Calculated properties

Crystal	Symmetry	System	Theory	Remark	Result	observed
TlZr2	I4/mmm	-	DFT (r2SCAN)	-	V/N 23.0 Å³/atom	-
ordered Ba0.5Sr0.5	P-6m2	-	GAM	-	V/N 60.8 Å³/atom	-
Zn2Hg4Se3S3	P1	on the lattice of Cd2Hg4Se3S3	DFT (r2SCAN)	without LO-TO splitting	maximum zone-center phonon frequency (no LO-TO splitting) 258 cm^-1	-
Cd4PtCu	P4/mmm	-	DFT (r2SCAN)	-	calculated E_gap 0.00 eV	-
TlAgNa2Br6	R3	-	GAM	-	V/N 32.5 Å³/atom	-
Ru2Si	Fm-3m	-	DFT (PBEsol)	-	lowest zone-centre optic mode frequency (negative when imaginary) 196.7 cm^-1; electron-phonon coupling constant λ 1.049; electron mean free path λ (300 K) 2.521 nm	-
cubic antiperovskite Sr3NSb	-	-	DFT (PBEsol)	-	calculated direct band gap 0.184 eV	optical gap = 1.15 eV (at an unstated temperature, by diffuse reflectance, on a powder)
BiTlF4	P4/mmm	-	DFT (PBEsol)	-	calculated E_gap 3.35 eV	-